DFT results

We ran PBEsol on wurtzite CdS and found that its volume is 25 Å³ per atom. Experiment gives it a volume of 25.12 Å³/atom (diffraction).
We ran PBEsol on Ni4AuIn in C2/m (at 7.5 GPa) and found that its volume is 12 Å³ per atom.
We ran PET-OMat-S (machine-learned potential) on monoclinic Pd2BaAs2 in #12 (at 3 GPa) and found that its volume is 21 Å³ per atom.
We ran SCAN+rVV10 on tetragonal Fe3WSi2 in #123 and found that its volume is 11 Å³ per atom.
We ran WC on cubic CuLaO3 and found that its volume is 11 Å³ per atom. Measurements on CuLaO3 (P4/mmm) find a volume of 11.59 Å³/atom (diffraction).
We ran PBEsol on VAg8 in I4/mmm (spins alternating (101) planes) and found that its volume is 17 Å³ per atom.
We ran r2SCAN+SOC on hexagonal CuSc6TeSe in #190 and found that its volume is 21 Å³ per atom.
When hexagonal Ni3TiSiGe in #187 (at 4 GPa) is calculated with PBEsol, the volume is 12 Å³ per atom.